| Compound | Symmetry | Theory | Remark | Result | measured |
|---|---|---|---|---|---|
| CsCl-type TlY | Pm-3m, cubic | r2SCAN meta-GGA | - | V/N 27 Å3/atom | volume = 26.39 Å³/atom (diffraction) |
| tetragonal Pb2NbTiO6 | P4/mmm, tetragonal | SevenNet-0 (machine-learned potential) | without LO-TO splitting | highest optical phonon frequency at Γ 463 cm⁻¹ | - |